When the (0001) surface of BaCa3Mg8N8 (#164) is calculated with r2SCAN meta-GGA, the surface energy per unit area is 1.01 J m-2. We ran r2SCAN+rVV10 on CsPt2Zn2 (#139) and found that its density is 10.32 g/cm3, its energy above the lowest-energy combination of other phases is 337 meV/atom, its cohesive energy is 3.44 eV/atom and its N(EF) is 0.31 per eV per atom. We ran r2SCAN meta-GGA on LiTi13Al26 (Pmmm) and found that its density is 3.51 g/cm3, its energy above the lowest-energy combination of other phases is 28 meV/atom, its cohesive energy is 4.33 eV/atom and its N(EF) is 0.35 per eV per atom. We ran r2SCAN meta-GGA on Sc4Co7Sb4 (#215) and found that its maximum atomic magnetic moment μ_max is 1.34 μB, its spontaneous magnetization is 0.31 T, its magnitude of the spin polarisation of the Fermi-level density of states is 6 % and its magnetic energy difference ΔE = E_other − EFM (lowest-energy other order) is 23 meV per magnetic atom. When K2WO(O2)F4 (Cmc21) is calculated with r2SCAN+rVV10, the bulk modulus is 20 GPa. We ran r2SCAN+U on the (0 0 1) surface of MoO3 (#62) (on: anion) and found that its adsorption energy of atomic hydrogen on a surface anion is -1.01 eV. We ran HSE06 hybrid DFT on GaAl3O6 (#146) and found that its computed band gap is 6.88 eV. When GaAl3O6 (alloy, R-3c) is measured, the band gap is 7.88 eV (film, XPS energy-loss onset). When the (100) surface of Eu3GaO (P21/m) is calculated with r2SCAN meta-GGA, the surface energy per unit area is 0.64 J m-2. When the (0 1 0) surface of HfTaGaB3 (#63) is calculated with r2SCAN meta-GGA, the surface energy per unit area is 1.14 J m-2. We ran r2SCAN meta-GGA on the (0 1 5) surface of V3B4 (#71) and found that its E_vac − EF is 4.73 eV. We ran r2SCAN meta-GGA on InPS4 (#82) and found that its average volume per atom is 25.0 Å^3/atom. Measurements on InPS4 (I-4) find a volume of 23.87 Å³/atom (diffraction). We ran r2SCAN meta-GGA on HfTaCN (#186) and found that its net spin moment is 0.00 Bohr magnetons per atom.